DFT results

SrCaMgN6C6O6 in R3 by HSE06 (remark: doubtful) -> effective mass of electrons 1.68 m_e
cubic CuGa2Pd in Fm-3m by PBEsol -> ρ_0λ averaged over transport directions 10.30 10⁻¹⁶ Ω m²
tetragonal AlPd3 in I4/mmm by PBEsol -> calculated energy band gap 0.0 eV
tetragonal ordered CuIn0.5Ga0.5S2 in I-4, [001], [110] shear strain component = +3.6% by HSE06 -> calculated smallest direct gap 1.661 eV, E_strain 3.636 meV/atom, shear stress σ_s 1.596 GPa
Sr4AsSe2I in P2/m by B3LYP -> Hill-averaged shear modulus G_H 22.35 GPa, Young's modulus E in the Hill approximation 55.10 GPa, maximum zone-centre phonon frequency ω_max of the modelled cell 162.5 1/cm, Poisson's ratio from the Hill-averaged bulk and shear moduli 0.233, polycrystalline P-wave velocity 3.867 km/s, polycrystalline shear wave velocity 2.283 km/s
rhombohedral BaLaTe2 in R-3m, (0001)-plane biaxial strain: -1% by SOGGA -> DOS near E_F (about ±0.2 eV) 0.466 states/eV per atom, avg. Fermi velocity v_F 5.657 10⁵ m/s, E_strain 1.172 meV/atom, mean in-plane stress σ_∥ (positive = tensile) -0.530 GPa
rhombohedral ordered CdS0.25Se0.75 in R3m, (0001)-plane biaxial strain: +2% by HISS -> calculated energy band gap 1.9 eV
rhombohedral CdF6Pb in R-3 by r2SCAN -> calculated smallest direct gap 2.493 eV
hexagonal gallium monoselenide (GaSe) in P63/mmc, lattice fixed to that of GaS by r2SCAN+D3(BJ) -> average nearest-neighbor distance 2.394 Å, average distance from the Se site to its 3 nearest neighbors 2.397 Å
Cs6AgAuO2 in P-6m2 by WC -> effective mass of electrons 0.57 m_e
TaMoRh6 in P-6m2 by MS1 -> volume per atom 14 Å³/atom
monoclinic Al2C3InNb6 in Cm by LDA -> DOS near E_F (about ±0.4 eV) 0.373 states/eV per atom
InNTi2 MAX phase by RPA@r2SCAN -> ΔH_f -1.1 eV/atom
rhombohedral Ga2In2N3Sb in R3m by r2SCAN (remark: without LO-TO splitting) -> maximum zone-center phonon frequency (no LO-TO splitting) 620 1/cm
tetradymite (Bi2STe2) in R-3m by BEEF-vdW -> volume per atom 34 Å³/atom [measured: volume = 32.29 Å³/atom (diffraction)]
orthorhombic elemental sulfur (S) in Cmcm by r2SCAN+D3(BJ) -> lowest zone-center optical phonon frequency (negative if imaginary) 62.52 1/cm
hexagonal AcCsO2 in P63/mmc by LDA -> C13 36.73 GPa, C33 94.20 GPa, C44 13.88 GPa, Poisson's ratio from the Hill-averaged bulk and shear moduli 0.331, polycrystalline P-wave velocity 3.728 km/s, polycrystalline shear wave velocity 1.874 km/s
orthorhombic yttrium orthotantalate (YTaO4) in Cmc21, lattice fixed to that of LaTaO4 by HSE06 -> calculated energy band gap 5.0 eV [measured: unstrained YTaO4 (phase not stated): optical gap = 5.1 eV (absorbance spectrum)]
tetragonal LaNiSb2 in P4/nmm, (110)-plane biaxial strain: +1% by HSE06 -> DOS near E_F (about ±0.2 eV) 0.414 states/eV per atom, E_strain 2.099 meV/atom, mean in-plane stress σ_∥ (positive = tensile) 1.325 GPa
trigonal Au2In2Sb in P-3m1, [11-20] axis strained uniaxially by -4.5% by r2SCAN -> DOS near E_F (about ±0.2 eV) 0.372 states/eV per atom
orthorhombic strontium carbonate (SrCO3) in Imm2 by vdW-DF-C09 (remark: doubtful) -> m_h* (harmonic average over directions) 3.785 m_e
trigonal Al3Pt2 in P-3m1 by HSE06 -> DOS near E_F (about ±0.2 eV) 0.152 states/eV per atom
trigonal C3TiVW in P3m1 by RPA@r2SCAN -> ΔH_f -0.5 eV/atom
monoclinic OS3Si2 in C2, (010)-plane biaxial strain: +3% by r2SCAN -> E_strain 10.16 meV/atom, mean in-plane stress σ_∥ (positive = tensile) 2.523 GPa
monoclinic K2MgSe4Zn2 in C2/m by SevenNet-l3i5 (machine-learned potential) -> ΔH_f -1.0 eV/atom
rhombohedral Cs4Sb2Zn in R-3m by r2SCAN (remark: without LO-TO splitting) -> maximum zone-center phonon frequency (no LO-TO splitting) 281 1/cm
tetragonal ordered SrScIn0.75Ga0.25 in I4mm, [110] axis strained uniaxially by +2% by PET-OMat-S (machine-learned potential) -> lowest zone-center optical phonon frequency (negative if imaginary) 59.50 1/cm
CuPtO3 in R-3 by LAK -> DOS near E_F (about ±0.2 eV) 0.816 states/eV per atom
rhombohedral ordered Mg0.4Hg0.2Zn0.4Te in R3m by MVS -> calculated energy band gap 2.2 eV
orthorhombic carbon diselenide (CSe2) in Cmce, at p = 4.5 GPa by PBEsol+D3(BJ) -> calculated energy band gap 0.5 eV
monoclinic N6Zn in P21/c, (001)-plane biaxial strain: +2% by PET-MAD-S 1.6+D3(BJ) (machine-learned potential) -> volume per atom 14 Å³/atom
monoclinic Li2PbS2Se2Sn in C2 by PBEsol -> effective mass of electrons 0.41 m_e